{"compound": "FrReF8", "space_group": "P4/nmm", "method": "r2SCAN + SOC", "r2SCAN gap with the coupling [eV]": 2.23}
{"compound": "C5H5ClCuN3O2", "space_group": "P21/c, #14", "method": "r2SCAN + SOC", "r2SCAN gap with the coupling [eV]": 0.64}
{"compound": "BaTe3S6", "space_group": "Cmc21, #36", "method": "r2SCAN + SOC", "r2SCAN gap with the coupling [eV]": 0.60}
{"compound": "Cs2PbF4", "space_group": "I4/mmm", "method": "r2SCAN + SOC", "r2SCAN gap with the coupling [eV]": 3.03}
{"compound": "Na2Pd(SO4)2", "space_group": "P-1", "method": "r2SCAN + SOC", "r2SCAN gap with the coupling [eV]": 2.08}
{"compound": "YTa3O9 (yttrium tantalum oxide)", "space_group": "Pnma, #62", "method": "r2SCAN + SOC", "r2SCAN gap with the coupling [eV]": 3.23}
{"compound": "LaAsO3", "space_group": "P21/m, #11", "method": "r2SCAN + SOC", "r2SCAN gap with the coupling [eV]": 3.18}
{"compound": "C7H14N4OS", "space_group": "P-1, #2", "method": "r2SCAN + SOC", "r2SCAN gap with the coupling [eV]": 2.78}
{"compound": "antifluorite lithium telluride", "method": "r2SCAN + SOC", "r2SCAN gap with the coupling [eV]": 2.68}
{"compound": "sodium bismuth sulfide", "space_group": "R-3m, #166", "method": "r2SCAN + SOC", "r2SCAN gap with the coupling [eV]": 1.21, "experimental value": "NaBiS2 (alloy, Fm-3m): band gap 1.4 eV (nanostructure, optical absorption)"}
{"compound": "Hf2ZrGeO8", "space_group": "I-42m", "method": "r2SCAN + SOC", "r2SCAN gap with the coupling [eV]": 4.81}
{"compound": "ordered LiCd0.5Zn0.5P", "space_group": "R3m, #160", "method": "r2SCAN + SOC", "r2SCAN gap with the coupling [eV]": 1.43}
{"compound": "KGa3Br8 (potassium gallium bromide)", "space_group": "C2/m, #12", "method": "r2SCAN + SOC", "r2SCAN gap with the coupling [eV]": 3.43}
{"compound": "Os2Ge3 (osmium germanide)", "space_group": "Pbcn, #60", "method": "r2SCAN + SOC", "r2SCAN gap with the coupling [eV]": 0.78}
{"compound": "Na3Ce2NpN6 (sodium cerium neptunium nitride)", "space_group": "C2/m, #12", "method": "r2SCAN + SOC", "r2SCAN gap with the coupling [eV]": 0.81}
{"compound": "ScRuH3 (scandium ruthenium hydride)", "space_group": "Cmc21, #36", "method": "r2SCAN + SOC", "r2SCAN gap with the coupling [eV]": 0.70}
{"compound": "TlRe6Se8Cl3", "space_group": "P-1, #2", "method": "r2SCAN + SOC", "r2SCAN gap with the coupling [eV]": 1.61}
{"compound": "Cs2LiTlF6 (cesium lithium thallium fluoride)", "space_group": "Fm-3m, #225", "method": "r2SCAN + SOC", "r2SCAN gap with the coupling [eV]": 4.18}
{"compound": "CsCuC2", "space_group": "P42/mmc", "method": "r2SCAN + SOC", "r2SCAN gap with the coupling [eV]": 1.80}
{"compound": "RbGa(NH2)4", "space_group": "P4/n, #85", "method": "r2SCAN + SOC", "r2SCAN gap with the coupling [eV]": 4.03}
{"compound": "RbNa2AlH6 (rubidium sodium aluminum hydride)", "space_group": "R3, #146", "method": "r2SCAN + SOC", "r2SCAN gap with the coupling [eV]": 3.16}
{"compound": "La3YTe6 (lanthanum yttrium telluride)", "space_group": "Pnnm, #58", "method": "r2SCAN + SOC", "r2SCAN gap with the coupling [eV]": 0.14}
{"compound": "Rb2Nb3Cl9 (rubidium niobium chloride)", "space_group": "C2/m, #12", "method": "r2SCAN + SOC", "r2SCAN gap with the coupling [eV]": 1.18}
{"compound": "AgAsOF4", "space_group": "P21/c", "method": "r2SCAN + SOC", "r2SCAN gap with the coupling [eV]": 2.13}
{"compound": "LiBaLaSe3 (lithium barium lanthanum selenide)", "space_group": "Cmcm, #63", "method": "r2SCAN + SOC", "r2SCAN gap with the coupling [eV]": 2.01}
{"compound": "Bi6ZrO8(PO4)2", "space_group": "C2, #5", "method": "r2SCAN + SOC", "r2SCAN gap with the coupling [eV]": 3.03}
{"compound": "TiSnF6 (titanium tin fluoride)", "space_group": "Fm-3m, #225", "method": "r2SCAN + SOC", "r2SCAN gap with the coupling [eV]": 2.78}
{"compound": "LiBiSnTe3 (lithium bismuth tin telluride)", "space_group": "P3m1, #156", "method": "r2SCAN + SOC", "r2SCAN gap with the coupling [eV]": 0.05}
{"compound": "RbNaSeO4", "space_group": "P63, #173", "method": "r2SCAN + SOC", "r2SCAN gap with the coupling [eV]": 4.55}
{"compound": "ordered Mg0.25Hg0.75Se", "space_group": "I-42m, #121", "method": "r2SCAN + SOC", "r2SCAN gap with the coupling [eV]": 0.25}
{"compound": "barium metaniobate", "space_group": "Pbam, #55", "method": "r2SCAN + SOC", "r2SCAN gap with the coupling [eV]": 3.09, "experimental value": "BaNb2O6 (C2221): band gap 3.77 eV (powder, diffuse reflectance)"}
{"compound": "LiTl3Mo2O8 (lithium thallium molybdenum oxide)", "space_group": "P63mc, #186", "method": "r2SCAN + SOC", "r2SCAN gap with the coupling [eV]": 3.82}